We ran GGA-PBEsol on Ca3Cd2Cu2As4 [P-3m1] (-2.25% biaxial strain in the (11-20) plane) and found that its cell volume per atom is 20.3 Å³/atom.

When As1 Li1 O4 Zn1 [I-4, No. 82] is calculated with GGA-PBEsol, the cell volume per atom is 12.9 Å³/atom.

When Ni1 Rh1 Sb1 [P4/nmm, No. 129] is calculated with HSEsol, the cell volume per atom is 14.6 Å³/atom.

We ran GGA-PBEsol on B2 ScPt [Pm-3m] and found that its cell volume per atom is 17.3 Å³/atom. Measurements on it find a volume of 17.48 Å³/atom (diffraction).

We ran MACE-MPA-0 (machine-learned potential) on Cu1 Ge2 Ni2 Pd1 [P4mm, No. 99] and found that its cell volume per atom is 13.6 Å³/atom.

We ran PET-MAD-S 1.6 (machine-learned potential) on Si1 Zr2 [P-62m, No. 189] and found that its cell volume per atom is 19.9 Å³/atom. In the lab, Si1 Zr2 (I4/mcm) shows a volume of 19.29 Å³/atom (diffraction).

When Mg2 N2 Ni1 [C2/m, No. 12] (biaxially strained by +3% in the (001) plane) is calculated with PET-MAD-S 1.6 (machine-learned potential), the cell volume per atom is 12.3 Å³/atom.

We ran GAM on In3AlAs2Sb2 [P3m1] (at 6 GPa) and found that its cell volume per atom is 29.1 Å³/atom.

We ran CAM-B3LYP+SOC on O4 Si1 Zn2 [I-42d, No. 122] and found that its cell volume per atom is 11.4 Å³/atom. Measurements on O4 Si1 Zn2 (R-3) find a volume of 12.46 Å³/atom (diffraction).

When RbK3Na2P2 [P3m1] is calculated with r2SCAN-L, the cell volume per atom is 31.1 Å³/atom.

When C1 N1 V1 W1 [Amm2, No. 38] is calculated with HSE, the cell volume per atom is 9.4 Å³/atom.

We ran GGA-PBEsol on In4NSbPAs [Cm] (-0.75% uniaxial strain along [010]) and found that its cell volume per atom is 25.0 Å³/atom.

When BaSr7Au4 [P3m1] is calculated with GGA-PBEsol, the cell volume per atom is 41.2 Å³/atom.

We ran HSE on Ti2GaGe3 [Amm2] (+2.4% biaxial strain in the (001) plane) and found that its cell volume per atom is 16.2 Å³/atom.

We ran PET-OMat-S (machine-learned potential) on Ge2 Si2 Ta1 W1 [Amm2, No. 38] and found that its cell volume per atom is 15.0 Å³/atom.

When Be5 Pt1 [F-43m, No. 216] (biaxially strained by -3.6% in the (001) plane) is calculated with AM05, the cell volume per atom is 8.2 Å³/atom.

We ran r2SCAN+D3(BJ) on TeS2 [R-3m] and found that its cell volume per atom is 24.8 Å³/atom.

When O2 Pd1 Ru1 [R-3m, No. 166] is calculated with AM05, the cell volume per atom is 11.1 Å³/atom.

When P2 Rh3 [P-4m2, No. 115] is calculated with GGA-PBEsol, the cell volume per atom is 13.6 Å³/atom.

When Ag2 Cd1 Se4 Si1 [I-42m, No. 121] (ε_[001] = -0.5%, uniaxial) is calculated with r²SCAN, the cell volume per atom is 25.7 Å³/atom.

When LaAgCdAs2 [P3m1] is calculated with r²SCAN, the cell volume per atom is 24.3 Å³/atom.

When Cd3 Mg1 Se1 Te3 [Cm, No. 8] is calculated with r²SCAN, the cell volume per atom is 33.2 Å³/atom.

When Au2 Hf1 In1 [P4/mmm, No. 123] is calculated with SevenNet-l3i5 (machine-learned potential) (remark: doubtful: it relaxed to a cell whose proportions differ from the given one's by over 8%), the cell volume per atom is 19.9 Å³/atom. When Au2 Hf1 In1 (Fm-3m) is measured, the volume is 17.28 Å³/atom (diffraction).

When Mo1 Ta1 W2 [Immm, No. 71] (at 4 gigapascals) is calculated with EAM (force field), the cell volume per atom is 16.1 Å³/atom.